Calculated properties

Q: What does revPBE+D3(BJ) give for ZnSnN₂ (zinc tin nitride) (P3m1)?
A: The volume is 13.7 Å³/atom.

Task: estimate the rev-vdW-DF2 result for ZrTaSnSe₆ (P3m1) (+0.5% [11-20] uniaxial strain).
Answer: volume 24.4 Å³/atom

Q: What does PBE give for InAuO (Cmme)?
A: The volume is 21.6 Å³/atom.

Task: estimate the PBE result for tetragonal BTO (P4mm) (remark: doubtful).
Answer: volume 13.3 Å³/atom
Measurements on it find a volume of 12.86 Å³/atom (diffraction).

Task: estimate the PBEsol result for B2 cobalt aluminide (Pm-3m).
Answer: volume 11.2 Å³/atom

Q: What does PBEsol give for Nb₂O₅ (niobium(V) oxide) (I4/mmm)?
A: The volume is 19.3 Å³/atom.
Experiment gives Nb2O5 (C2/c) a volume of 11.91 Å³/atom (diffraction).

Q: What does revPBE+D3(BJ) give for GaAl2As3 (P3m1) (+1.5% biaxial strain in the (0001) plane)?
A: The volume is 23.0 Å³/atom.

Q: What does PBE give for VRh₂As₁₂ (C2/c)?
A: The volume is 19.0 Å³/atom.

Q: What does optB88-vdW give for InTeI (P2₁/c)?
A: The volume is 37.0 Å³/atom.
As measured, it has a volume of 38.96 Å³/atom (diffraction).

Task: estimate the PET-MAD-S 1.6+D3(BJ) (machine-learned potential) result for beta-yttrium pyrosilicate (C2/m) (+3% (001) biaxial strain).
Answer: volume 13.2 Å³/atom
Experimentally, unstrained Y2Si2O7 (C2/m) has a volume of 12.92 Å³/atom (280 K, diffraction).

Q: What does RPBE give for Zr₆TiTe₂ (P-62m)?
A: The volume is 22.7 Å³/atom.

Q: What does MACE-MPA-0+D3(BJ) (machine-learned potential) give for YLuAl₂O₆ (P-3m1) (at 5 GPa)?
A: The volume is 11.2 Å³/atom.

Q: What does PET-OMat-S (machine-learned potential) give for NaCl-type tin monoselenide (+2.4% (110) biaxial strain)?
A: The volume is 28.6 Å³/atom.
In the lab, unstrained SnSe (Fm-3m) shows a volume of 27.27 Å³/atom (diffraction).

Task: estimate the GFN1-xTB (tight binding) result for B₅P₄Sb (Imm2).
Answer: volume 12.7 Å³/atom

Q: What does PET-OMat-S (machine-learned potential) give for Hf₂Zr₂C₃N (R-3m) (+0.5% (0001) biaxial strain)?
A: The volume is 12.7 Å³/atom.

Q: What does PBEsol give for Au₂Ag₃Pd₃In₂ (Pm) (Pm ordering, 58% unlike pairs)?
A: The volume is 17.0 Å³/atom.